2H-WSe2 [P63/mmc] by HSE06@PBE => calculated lowest direct band-gap energy E_dir 2.016 eV; vs observed: smallest direct gap 1.69 eV (0 K, reflectance of the A exciton)